Calculated properties

Ba2PtInO6 (Fm-3m, #225) was studied in DFT-r2SCAN, where its elastic constant (C11) equals 274 GPa, its elastic constant (C12) equals 94.0 GPa and its elastic constant (C44) equals 74.4 GPa.
Rh8Zn5B4 (Cmmm, #65) was studied in DFT-r2SCAN, where its volume equals 11.9 Å³/atom.
Within r2SCAN+rVV10, Cs4CuAuAs2 (C2/m, #12) is found to have an electron mass (along a) of 0.32 m_e, an electron mass (normal to the ab plane) of 0.43 m_e and an electron mass (along b) of 0.52 m_e.
AcNpN3 (R-3c, #167) was studied in DFT-HSE06, where its theoretical band gap equals 1.77 eV.
Within DFT-r2SCAN, SrRh3Si7 (R-3c, #167) is found to have an energy of formation of -0.56 eV/atom.
La8IrSe4S3 (R-3m, #166) was studied in r2SCAN+rVV10, where its elastic constant (C11) equals 121 GPa, its elastic constant (C12) equals 48.2 GPa, its elastic constant (C13) equals 56.7 GPa, its elastic constant (C33) equals 113 GPa, its elastic constant (C44) equals 48.1 GPa and its elastic constant (C14) equals -14.2 GPa.
CaMg3SiN4 (I4_1/a, #88) was studied in DFT-r2SCAN, where its volume equals 12.1 Å³/atom. In the lab, it shows a volume of 12.18 Å³/atom (293 K, diffraction).
Within DFT-r2SCAN, CoGa4Al (I4/mcm, #140) is found to have a nearest neighbours (Co–Al) of 2.33 Å and a nearest neighbours (Co–Ga) of 2.57 Å.
Sr3Fe3NbSi2O14 (P321) was studied in DFT-HSE06, where its sizes of the largest moments within atomic spheres (Fe) equals 3.86 μB and its sizes of the largest moments within atomic spheres (O) equals 0.16 μB. Measurements on Sr3Fe3NbSi2O14 (P321) find an ordered moment of 3.87 μB (for Fe, 1.8 K, neutron powder diffraction).
Within r2SCAN+U, nickelaustinite CaNi(AsO4)(OH) is found to have a distance to the next valence band of its spin of 0.36 eV.
YMn2GeSi (I4mm) was studied in DFT-r2SCAN, where its volume equals 17.4 Å³/atom.
Within DFT-r2SCAN, Mo3Zn2N (P4_132, #213) is found to have an interband ε2 (3 eV) of 18 and an interband ε2 (5 eV) of 9.3.